Calculated properties

Experimentally, unstrained InTe (tetragonal TlSe-type, I4/mcm) has a band gap of 0.4 eV (77 K, scanning tunnelling spectroscopy). At the WC level, rock-salt indium monotelluride (+3% shear strain between [001] and [110]) shows a theoretical band gap of 0.00 eV.
At the hybrid DFT (HSE06) level, LaYCuGe (Amm2, #38) shows a theoretical band gap of 0.00 eV.
At the r2SCAN+rVV10 level, Ta$_4$CuAu$_2$ (Cmmm, #65) shows a theoretical band gap of 0.00 eV.
At the PBEsol+D3(BJ) level, Ag$_2$HgGeSe$_2$Te$_2$ (Fmm2, #42) (+3% uniaxial strain along [100], other dimensions held) shows a theoretical band gap of 0.00 eV.
Measurements on unstrained MgSiAs2 (I-42d) find a band gap of 1.83 eV. At the DD-RSH-CAM level, chalcopyrite magnesium silicon arsenide (+1.8% shear strain between [001] and [100]) shows a theoretical band gap of 1.84 eV.
According to DFT (PBEsol), CaAg$_2$Se$_2$ (P$\bar{3}$m1, #164) (on the lattice of SrAg2Se2) has a theoretical band gap of 0.39 eV.
According to hybrid DFT (HSE06), Mg3Zn2Se5 (R-3m) has a theoretical band gap of 1.40 eV.
At the RS-DDH level, Mg$_2$BiAsP$_2$ (P1, #1) shows a theoretical band gap of 1.22 eV.